DFT results

- monoclinic Ca2IrTaO6 [P21/c]: GGA-PBEsol compression modulus 191 GPa
- cubic C [Fd-3m]: r2SCAN meta-GGA compression modulus 451 GPa; vs observed: bulk modulus = 442 GPa (diamond, ultrasonic measurement)
- orthorhombic Ca2Bi2O7 [Imma]: r2SCAN meta-GGA compression modulus 122 GPa
- Sc3B4O [R-3m]: r2SCAN meta-GGA compression modulus 194 GPa
- hexagonal HfB2: r2SCAN meta-GGA compression modulus 257 GPa; vs observed: bulk modulus = 282 GPa (powder, radial X-ray diffraction under pressure)
- L12 LuAl3: r2SCAN meta-GGA compression modulus 89 GPa
- Sc3AlO [Pm-3m]: r2SCAN meta-GGA compression modulus 109 GPa
- cubic MgHf3N [Pm-3m]: r2SCAN meta-GGA compression modulus 144 GPa
- orthorhombic HfSi [Cmcm]: r2SCAN meta-GGA compression modulus 161 GPa
- orthorhombic CaNb2O4 [Pbcm]: GGA-PBEsol compression modulus 159 GPa
- orthorhombic BiMgZnInO6 [Pna21]: r2SCAN meta-GGA compression modulus 140 GPa
- rhombohedral GeSi7N16 [R-3]: r2SCAN meta-GGA compression modulus 342 GPa
- orthorhombic Ba2BN2F [Pnma]: r2SCAN meta-GGA compression modulus 62 GPa
- tetragonal HfNi2Si2 [I4/mmm]: GGA-PBEsol compression modulus 190 GPa
- monoclinic Ni4GeSi3 [P21/m]: r2SCAN meta-GGA compression modulus 172 GPa
- Ta3WCN3 [Pmm2]: r2SCAN meta-GGA compression modulus 370 GPa
- trigonal ZnSiTeO6 [P312]: r2SCAN meta-GGA compression modulus 165 GPa
- rhombohedral Hf5ZnB8 [R-3m]: r2SCAN meta-GGA compression modulus 203 GPa
- cubic Fe6Al2H [Fm-3m]: r2SCAN meta-GGA compression modulus 151 GPa
- hexagonal Zr2W3Al [P63/mmc]: r2SCAN meta-GGA compression modulus 190 GPa
- tetragonal BiGaGe7O18 [P42nm]: r2SCAN meta-GGA compression modulus 228 GPa
- monoclinic TaW4 [C2/m]: r2SCAN meta-GGA compression modulus 296 GPa
- orthorhombic ZrWSi [Pnma]: r2SCAN meta-GGA compression modulus 200 GPa
- Ca2MgP2 [Cmc21]: r2SCAN meta-GGA compression modulus 53 GPa
- monoclinic BiScHf2O8 [P2]: r2SCAN meta-GGA compression modulus 167 GPa
- orthorhombic KY2NiC5 [Pmn21]: r2SCAN meta-GGA compression modulus 74 GPa
- trigonal InGeSbO6 [P321]: r2SCAN+rVV10 compression modulus 206 GPa
- tetragonal BeZn2P2 [P42/nmc]: r2SCAN meta-GGA compression modulus 76 GPa
- tetragonal Sc2Bi [P4/nmm]: r2SCAN+rVV10 compression modulus 71 GPa
- γ′-TaCo3: r2SCAN meta-GGA compression modulus 251 GPa
- NbO-type WN: r2SCAN meta-GGA compression modulus 374 GPa; vs observed: WN (P-6m2): bulk modulus = 342 GPa (powder, hydrostatic volume compression)
- cubic Sc3MnO [Pm-3m]: r2SCAN meta-GGA compression modulus 98 GPa